First-principles data

[SCAN+rVV10] Se in P4₂/mnm, #136 (remark: doubtful: the k-mesh, or the interpolation on it, may be too coarse): cell volume per atom = 26.7 Å^3/atom [lab value: Se (P21/c): volume 28.47 Å³/atom (173 K, diffraction)]
[DD-PBE0] C₂H₆N₁₀S₂ in P1̄, #2, pressurized to 4.5 GPa: calculated band gap E_g = 3.63 eV
[PBEsol] ScPO₄ in P6₂22, #180 (remark: doubtful): harmonic average of the effective mass of holes over crystal directions = 2.456 mₑ
[PBEsol] Zr₂B₃ in Cmcm, #63: average DOS within approximately ±0.2 eV of the Fermi level = 0.389 states/eV per atom
[DD-RSH-CAM] Cs₂AgBr₇ in I4/mmm, #139, at the lattice parameters of Rb₂AgBr₇: calculated band gap E_g = 1.46 eV
[HSE06] ScInS2 in P-3m1 (remark: doubtful): calculated band gap E_g = 0.27 eV
[TM] LiYI₄ in C2/m, #12 (remark: doubtful: it includes the strain energy of another functional's geometry): configurational energy (P2/m ordering taken as zero) = 39.44 meV/atom
[PBEsol] Y2C in R-3m: cell volume per atom = 22.3 Å^3/atom [lab value: volume 22.71 Å³/atom (diffraction)]
[HSE06] Rh7Ag in Fm-3m, -2.4% biaxial strain in the (001) plane: calculated band gap E_g = 0.00 eV
[r2SCAN-L] IrCo5Ni4 in P3m1: average DOS within approximately ±0.2 eV of the Fermi level = 1.021 states/eV per atom, DOS spin polarization near E_F = -54.50 %, maximum site-projected spin moment = 1.808 μ_B
[vdW-DF2] V₄CuAgGa₂ in Pm, #6: calculated band gap E_g = 0.00 eV
[evGW0@r2SCAN] Pb₃CdS₂Se₂ in R3m, #160, -2.25% (112̄0) biaxial strain: calculated band gap E_g = 0.92 eV